Calculated properties

When a (101̄1) slab of CaY₃ (P6₃/mmc) (8.5-Å-thick slab) is calculated with SevenNet-l3i5 (machine-learned potential), the surface energy σ is 0.48 J/m^2.

When a (010) slab of ordered Hf₀.₅Ti₀.₅MoN₂ (C2/m) (7.2-Å-thick slab) is calculated with HISS (remark: doubtful: it includes the strain energy of another functional's geometry), the surface energy σ is 2.50 J/m^2.

We ran DFT (r2SCAN) on Sc4CoZnGa2 (R-3m) and found that its cell parameter a is 4.666 Å and its unit-cell edge length c is 22.81 Å.

When a (112̄0) slab of BaZrO₃ (R3̄c) (8.9-Å-thick slab) is calculated with hybrid DFT (HSE06), the calculated band gap Eg is 5.02 eV. As measured, BaZrO3 (Pm-3m) has an optical gap of 4.76 eV (assuming an indirect gap, at an unstated temperature, from a Tauc plot of transmission, on a single crystal).

We ran SevenNet-0 (machine-learned potential) on ordered NbMo₀.₅W₀.₅S₃Se (P1) (remark: doubtful: it includes the strain energy of another functional's geometry) and found that its formation energy referenced to the Cm phases of NbMoS₃Se and NbWS₃Se is 0.516 meV per atom.

We ran DFT (PBEsol) on LaNi₂Ga (R3̄m) and found that its bulk elastic modulus is 93 GPa.

We ran DFT (r2SCAN) on Zn_Ca in CaAl₂O₄ (P2₁/m) (substitution level 1/4) (remark: doubtful: it includes the strain energy of another functional's geometry) and found that its substitution energy is 4.62 eV.

When a (001) slab of YIrGa (Pnma) (7.7-Å-thick slab) is calculated with SCAN+rVV10 (remark: doubtful: it includes the strain energy of another functional's geometry), the surface energy σ is 1.83 J/m^2.

When a neutral Ag vacancy (site 2 of 2) in AgH2SO5 (P-1) (36-atom cell) is calculated with DFT (r2SCAN), the net spin magnetic moment per cell is 1 μB and the max. atomic spin moment ms is 0.459 μB.

When a (101̄0) slab of CaCdPb (P6̄2m) (20.0-Å-thick slab) is calculated with DFT (PBEsol), the work function Φ is 3.23 eV.

When the (010) surface of SrYAgSTe2 (Cmcm) (21.4 Å film) is calculated with r2SCAN+D3(BJ) (remark: doubtful: it includes the strain energy of another functional's geometry), the surface energy σ is 0.72 J/m^2.

When a (100)-cut slab of IrB (thickness of about 8 Å, with substitution of the outermost Ir by Pt) is calculated with DFT-LDA, the work function Φ is 5.42 eV.

When Ti substituting for Ge in A15 Nb3Ge (Pm-3n) (1 in 8) is calculated with MS-PBEl, the electronic DOS in a window of about ±0.4 eV centered on the Fermi energy is 0.986 states/eV per atom.

When the (010) surface of K2Li2HfSe4 (C2/m) (8.0 Å film) is calculated with N12-SX, the calculated minimum direct energy gap is 2.602 eV.

When Ag₆AsPS₆ (R3) is calculated with DFT (PBEsol), the hole effective mass mh* harmonically averaged over directions is 0.515 m₀, the highest Gamma-point phonon wavenumber of the calculated cell is 422.1 cm⁻¹ and the formation energy referenced to the R3c phases of Ag₃AsS₃ and Ag₃PS₃ is -0.506 meV per atom.

When a free-standing 2D crystal of CrSCl (P3m1) (layer count 3) is calculated with DFT-LDA (remark: doubtful), the VBM depth below vacuum is 6.14 eV.

We ran DFT (r2SCAN) on TiCo₄Al₅ (P4/mmm) and found that its electronic DOS in a window of about ±0.4 eV centered on the Fermi energy is 0.474 states/eV per atom.

When a (100) slab of antiperovskite Sr₃GeO (Pnma) (14.2-Å-thick slab) is calculated with hybrid DFT (HSE06), the electron affinity is 1.59 eV.

When Ag_Cu in ordered CuInS₁.₅Te₀.₅ (C2) (substitution level 1/8) is calculated with DFT (r2SCAN), the calculated maximum gap around the Fermi energy is 0.346 eV and the calculated occupied-unoccupied gap is 0.346 eV.

We ran DFT (r2SCAN) on Ni2Al2Se5 (P-3m1) (remark: not the ground state; doubtful) and found that its electronic DOS in a window of about ±0.2 eV centered on the Fermi energy is 0.384 states/eV per atom.

We ran DFT (PBEsol) on LaTlInBiSe₄ (P2/m) and found that its bulk elastic modulus is 40 GPa.

When Br_Se (next to 3 Cd and 1 Hg) in ordered Cd₀.₅Hg₀.₅S₀.₂₅Se₀.₇₅ (R3m) (substitution level 1/12) is calculated with hybrid DFT (HSE06) (remark: doubtful: it includes the strain energy of another functional's geometry), the substitution energy is 0.35 eV.

We ran DFT (r2SCAN) on a (100) slab of Ni₄ZnAl (C2/m) (15.3-Å-thick slab) and found that its work function Φ is 4.39 eV.

We ran vdW-DF2 on Au₂Ag₈InSn (P1̄) (remark: doubtful: it includes the strain energy of another functional's geometry) and found that its formation energy from the elements is 0.19 eV atom⁻¹.